HSE12s gives Y<sub>5</sub>AgSe<sub>8</sub> (I-4, #82) (shear strain of +3.38% between the [001] and [100] directions) an energy at which optical absorption first reaches 10 per micrometre of 2.977 eV, a spectral reflectance at 589 nm of 26.78 %, an index of refraction n for 589 nm light of 3.145, a k at 589 nm of 0.000, an index of refraction n for 193 nm light of 1.956 and a k at 193 nm of 1.997. AK13 predicts that Y<sub>3</sub>TaO<sub>7</sub> (Cmcm, #63) (biaxially strained by -1% in the (010) plane) has a theoretical min. direct gap of 4.116 eV. As measured, unstrained SeO2 (P42/mbc) has a volume of 14.65 Å³/atom (173 K, diffraction). r2SCAN+D3(BJ) gives downeyite (SeO<sub>2</sub>) (uniaxial strain ∥ [100]: -1.2%) a cell volume per atom of 14.5 Å3/atom. r2SCAN gives TaCrNi<sub>6</sub> (Pmm2, #25) a net magnetization of 0.00 μB per atom.